{"compound": "rock-salt lead telluride", "space_group": "Fm-3m", "method": "RPBE", "clamped-ion dielectric permittivity ε(∞)": 23.9, "experimental value": "electronic permittivity 32"}
{"compound": "ErFeO3 orthoferrite", "method": "PBE", "clamped-ion dielectric permittivity ε(∞)": 11.9}
{"compound": "rutile tin dioxide", "method": "PBEsol", "clamped-ion dielectric permittivity ε(∞)": 4.70, "experimental value": "electronic permittivity 4.1 (approximate value)"}
{"compound": "rhombohedral potassium iodate", "space_group": "R3m", "method": "r2SCANh", "clamped-ion dielectric permittivity ε(∞)": 3.21}
{"compound": "zinc-blende copper(I) chloride", "system": "structure relaxed with r2SCAN+rVV10", "method": "r²SCAN", "clamped-ion dielectric permittivity ε(∞)": 4.53, "experimental value": "electronic permittivity 3.57 (zincblende)"}
{"compound": "NdScO3", "space_group": "Pnma", "method": "PBE0", "clamped-ion dielectric permittivity ε(∞)": 4.22}
{"compound": "tetragonal barium peroxide", "method": "PBEsol", "clamped-ion dielectric permittivity ε(∞)": 3.67}
{"compound": "NaBa4Sb3O12", "space_group": "Im-3m", "method": "HSE06+D3", "clamped-ion dielectric permittivity ε(∞)": 3.79}
{"compound": "zinc-blende GaSb", "space_group": "F-43m", "system": "on the r2SCAN+rVV10 structure", "method": "r2SCAN+rVV10 with independent particles and HSE06's gap", "clamped-ion dielectric permittivity ε(∞)": 13.7, "experimental value": "electronic permittivity 14.44 (300 K, reflectance and oscillator fit)"}
{"compound": "dicalcium magnesium disilicate (Ca2MgSi2O7)", "space_group": "P-421m", "method": "r²SCAN", "clamped-ion dielectric permittivity ε(∞)": 2.75}
{"compound": "zabuyelite (Li2CO3)", "space_group": "C2/c", "method": "LDA", "clamped-ion dielectric permittivity ε(∞)": 2.52}
{"compound": "lithium magnesium vanadium oxide (LiMgVO4)", "space_group": "Cmcm", "method": "PBE+U", "clamped-ion dielectric permittivity ε(∞)": 3.57}
{"compound": "rock-salt strontium oxide", "method": "PBEsol", "clamped-ion dielectric permittivity ε(∞)": 3.87, "experimental value": "electronic permittivity 3.3 (square of refractive index)"}
{"compound": "strontium azide (Sr(N3)2)", "space_group": "Fddd", "method": "B3LYP", "clamped-ion dielectric permittivity ε(∞)": 2.70}
{"compound": "rutile (titanium dioxide)", "system": "using the r²SCAN-relaxed structure", "method": "r2SCAN with independent particles and HSE06's gap", "clamped-ion dielectric permittivity ε(∞)": 5.99, "experimental value": "electronic permittivity 7 (rutile, single crystal, direction not clearly stated)"}
{"compound": "Bi4O3(BO3)2", "space_group": "P21/c", "method": "r2SCANh", "clamped-ion dielectric permittivity ε(∞)": 4.75}
{"compound": "PbCuAsS3", "space_group": "Pmn21", "system": "on the r2SCAN structure", "method": "r2SCAN with independent particles and HSE06's gap", "clamped-ion dielectric permittivity ε(∞)": 7.91}
{"compound": "zinc-blende silicon carbide", "method": "PBE0", "clamped-ion dielectric permittivity ε(∞)": 6.27, "experimental value": "electronic permittivity 6.5 (3C)"}
{"compound": "YVO4", "space_group": "I41/amd", "system": "on the r2SCAN+rVV10 structure", "method": "r²SCAN", "clamped-ion dielectric permittivity ε(∞)": 3.98}
{"compound": "rock-salt strontium sulfide", "space_group": "Fm-3m", "method": "r2SCAN+D3", "clamped-ion dielectric permittivity ε(∞)": 4.30, "experimental value": "electronic permittivity 4.4 (rock-salt)"}
{"compound": "CsCl-type TlBr", "space_group": "Pm-3m", "system": "on the r2SCAN+rVV10 structure", "method": "PBEsol", "remark": "on the structure from r²SCAN+rVV10", "clamped-ion dielectric permittivity ε(∞)": 6.44, "experimental value": "electronic permittivity 5.4 (square of refractive index)"}
{"compound": "CaSi2B2O8", "space_group": "Pnma", "method": "PBE+D3", "clamped-ion dielectric permittivity ε(∞)": 2.84}
{"compound": "chalcopyrite cadmium silicon arsenide", "method": "revPBE+D3", "clamped-ion dielectric permittivity ε(∞)": 12.8, "experimental value": "electronic permittivity 11.6 (in the basal plane)"}
{"compound": "chalcostibite copper antimony disulfide", "method": "RPBE", "clamped-ion dielectric permittivity ε(∞)": 13.1}
{"compound": "paratellurite (tellurium dioxide)", "method": "r2SCAN0", "clamped-ion dielectric permittivity ε(∞)": 4.37, "experimental value": "electronic permittivity 5.38 (alpha, tetragonal paratellurite, single crystal, along c, 300 K, FT-IR reflectance)"}
{"compound": "CaGa2O4", "space_group": "Pna21", "method": "revPBE", "clamped-ion dielectric permittivity ε(∞)": 3.49}
{"compound": "Ca3Ga3TaSi2O14", "space_group": "P321", "method": "B3LYP", "clamped-ion dielectric permittivity ε(∞)": 3.13}
{"compound": "perovskite KCoF3", "space_group": "Pm-3m", "method": "PBE+U", "clamped-ion dielectric permittivity ε(∞)": 2.45, "experimental value": "electronic permittivity 2.25 (cubic perovskite)"}
{"compound": "fluorite-type strontium chloride", "system": "structure relaxed with r2SCAN+rVV10", "method": "PBEsol", "remark": "on the structure from r²SCAN+rVV10", "clamped-ion dielectric permittivity ε(∞)": 2.99, "experimental value": "electronic permittivity 2.72 (fluorite)"}
{"compound": "tetragonal potassium azide", "method": "HSEsol", "clamped-ion dielectric permittivity ε(∞)": 2.49, "experimental value": "electronic permittivity 2.3"}
{"compound": "cristobalite-type boron phosphate", "space_group": "I-4", "method": "r2SCAN+D3", "clamped-ion dielectric permittivity ε(∞)": 2.55, "experimental value": "electronic permittivity 2.7 (tetragonal I-4, single crystal, in the basal plane, 300 K, FTIR reflectivity)"}
{"compound": "ammonium dihydrogen arsenate (NH6AsO4)", "space_group": "I-42d", "method": "r²SCAN", "clamped-ion dielectric permittivity ε(∞)": 2.46}